PET-OMat-S (machine-learned potential) predicts that NbVC (No. 156) has an E_f of -0.4 eV atom⁻¹.
PET-MAD-S 1.6 (machine-learned potential) predicts that the scheelite-type YAsO4 (001) surface (5.6 Å film) has a surface formation energy of 0.9 J/m2.
DFT-PBEsol predicts that the Ta2NbGe3Si3 (001) surface (No. 5) (13.3 Å film) has an average nearest-neighbor distance of 2.561 Å, a distance between the top and bottom atomic planes of the slab of 12.02 Å and a smallest interatomic separation of 2.500 Å.
DFT (r2SCAN) gives V3Bi2 (R-3m) a crystal density of 9.908 g/cc, an average nearest-neighbor distance of 2.684 Å, an a of 5.649 Å, a unit-cell edge length c of 20.77 Å and an average distance from Bi to its 6 nearest neighbors of 2.854 Å.
PBE+D3 gives the neutral O interstitial (O(i)) in In3GaSe4 (No. 156) (32-atom cell, from the pure elements) (remark: doubtful: it includes the strain energy of another functional's geometry) a defect formation energy of -0.4 eV.
PET-MAD-S 1.6 (machine-learned potential) gives PbZnS2 (No. 160) an E_f of -0.7 eV atom⁻¹.
PBE+D3(BJ) predicts that MoNbS2Se2 (No. 187) has a DOS near EF (about ±0.4 eV) of 0.425 states/eV per atom.
DFT (LDA) predicts that InGa2AlSb3As (No. 8) has an average volume per atom of 28 Å^3/atom.
PET-OMat-S (machine-learned potential) gives a nanosheet of In5GaTe6 an E_f of -0.4 eV atom⁻¹.
DFT (r2SCAN) gives the In2GaTe3 (100) surface (No. 71) (4.3 Å film) (remark: doubtful: it includes the strain energy of another functional's geometry) a surface formation energy of 0.3 J/m2.
r2SCAN+rVV10 gives a Cl dopant on an O site (Cl(O)) (site 2 of 4) in Ba2SrZr2SnO9 (No. 65) (1 in 18) (remark: doubtful) a M_tot per cell of 0.333 μB and a maximum atom-resolved spin moment of 0.028 μB.
DFT-PBEsol predicts that SnGeSb2Te5 (No. 8) has a smallest interatomic separation of 2.828 Å.
DFT-PBE gives Mg6As2BiSb (No. 42) an average volume per atom of 27 Å^3/atom.
DFT-PBE gives the SrCaSTe (11-20) surface (No. 160) (8.8 Å film) a VBM depth below vacuum of 4.4 eV.
HSE06@PBE gives the rock-salt BaS (001) surface (9.6 Å film) a CBM depth below vacuum of 1.8 eV. As measured, BaS (cubic, Fm-3m) has an electron affinity of 0.84 eV (800 K).
rVV10 predicts that W2CrMoO12 (No. 8) has an average volume per atom of 13 Å^3/atom.
HSE06@PBE predicts that B2NP (No. 160) has a theoretical lowest direct bandgap of 2.296 eV.
DFT (r2SCAN) gives the (010) surface of TiAl2 (Cmmm) (18.2 Å film) (remark: doubtful: it includes the strain energy of another functional's geometry) a surface formation energy of 1.7 J/m2.
RPBE gives a (110) film of HfC (about 10 Å thick) a vacuum work function of 3.3 eV.
AM05 gives the Ba2PtH6 (110) surface (No. 64) (10.9 Å film) a CBM depth below vacuum of 1.4 eV.
MACE-MPA-0 (machine-learned potential) gives Nb2Ti2C3N (No. 139) an average volume per atom of 11 Å^3/atom.
DFT (LDA) predicts that Br substituting for Te (next to 6 Bi) in a sheet of GeBi2Te4 (under +3% of biaxial strain in its plane, 25% Br) (remark: doubtful) has a vacuum work function of 4.1 eV.
DFT (LDA) predicts that a neutral H self-interstitial (H(i)) in NaH6TeO6F (No. 146) (30-atom cell, from the pure elements) (remark: doubtful: it includes the strain energy of another functional's geometry) has a defect formation energy of -0.1 eV.
DFT-PBE gives an O dopant on a C site (O(C)) in V3CN2 (No. 164) (1 in 4) a substitutional energy of -2.8 eV.
DFT (LDA) predicts that a neutral Se vacancy (V(Se)) (next to 3 W) in MoWSe4 (No. 187) (24-atom cell) has a theoretical largest energy gap near the Fermi level of 0.494 eV and a theoretical electronic gap between occupied and empty levels of 0.494 eV. Experiment gives Mo0.5W0.5Se2 (monolayer, P63/mmc) an optical gap of 1.57 eV (monolayer, 300 K, photoluminescence).
PET-OMat-S+D3(BJ) (machine-learned potential) gives a nanosheet of SnSSe (No. 12) (1 layer) an energy of cleavage of 0.3 J/m2.
DFT-PBEsol gives a film, in (001) orientation, of ZrNi (about 8 Å thick, with Si for the outermost Ni) a DOS near EF (about ±0.2 eV) of 1.068 states/eV per atom.
DFT-PBEsol gives a neutral Co interstitial in fluorite-type CoSi2 (Fm-3m) (24-atom cell) a largest host-atom relaxation distance of 0.092 Å.
r2SCAN+D3(BJ)-ATM predicts that the TiSi2-type TiGe2 (100) surface (4.9 Å film) has a theoretical band gap of 0.0 eV. Experimentally, bulk TiGe2 (Fddd) has a band gap of 0 eV (metallic, no gap).
DFT-PBEsol gives SnSi2 (No. 8) an a of 17.89 Å, a b of 4.101 Å, a unit-cell edge length c of 8.207 Å, a crystal density of 3.965 g/cc, an average nearest-neighbor distance of 2.426 Å and a β angle of the conventional unit cell of 103.3 degrees.
DFT (r2SCAN) gives a neutral C vacancy in Zr2CSn MAX phase (P63/mmc) (32-atom cell) a DOS near EF (about ±0.4 eV) of 0.436 states/eV per atom.
DFT-PBE predicts that the (010) surface of GeSi2 (Imm2) (5.9 Å film, hydrogen-capped) has a VBM depth below vacuum of 4.9 eV.